wurtzite CdS (P63mc), -2% biaxial strain in the (10-10) plane | HSE06@PBE | theoretical lowest direct bandgap: 2.123 eV [experiment: unstrained CdS (P63mc): band gap 2.58 eV (at 1.3 K)]
orthorhombic V2MoO8 (Cmm2, No. 35), ε_[100] = -1.5%, uniaxial | evGW0@PBEsol | theoretical lowest direct bandgap: 2.992 eV
rhombohedral CsGdS2 (R-3m, No. 166) | PBEsol+SOC | highest spin magnetic moment among all atomic sites: 6.734 μB | magnitude of the largest atomic orbital magnetic moment: 0.032 μB
Hf3Se4Te2 (C2/m), at 0.5 GPa | r2SCAN+D3(BJ) | volume per atom: 26.8 Å^3/atom
Zr2Pd2Sn (P4/mbm) | PBEsol+SOC | mean density of states in a window of roughly ±0.2 eV centred on EF: 0.491 states/eV per atom
tetragonal Rh4Co5 (I4/mmm, No. 139) | PET-OMat-S (machine-learned potential) | lowest ω_opt(Γ) (< 0 if imaginary): 127.3 cm-1
monoclinic C8H8BrNO2 (P21, No. 4), P = 4 GPa | r2SCAN+D3(BJ) | theoretical electronic band gap: 2.47 eV
orthorhombic La2Hg6SiGe (Amm2, No. 38) | HSE06 | theoretical electronic band gap: 0.00 eV
monoclinic MoVPt2Se8 (P2/m, No. 10) | r2SCAN+rVV10 | mass per unit volume: 7.585 g/cm³ | mean nearest-neighbour distance: 2.522 Å | unit-cell edge length a: 6.394 Å | length of lattice vector b: 3.583 Å | cell parameter along the c axis: 11.17 Å | conventional unit-cell parameter β: 90.19 deg
trigonal B6P3NSb2 (P3m1, No. 156) | r2SCAN | mean density of states in a window of roughly ±0.4 eV centred on EF: 0.102 states/eV per atom
orthorhombic VAu2 (Cmcm, No. 63) | r2SCAN | mean density of states in a window of roughly ±0.4 eV centred on EF: 0.591 states/eV per atom | highest spin magnetic moment among all atomic sites: 2.143 μB
tetragonal Zr2RuNiBi2 (I-42d, No. 122) | HSE06 | unit-cell edge length a: 6.301 Å | cell parameter along the c axis: 12.58 Å | mass per unit volume: 10.11 g/cm³ | mean nearest-neighbour distance: 2.700 Å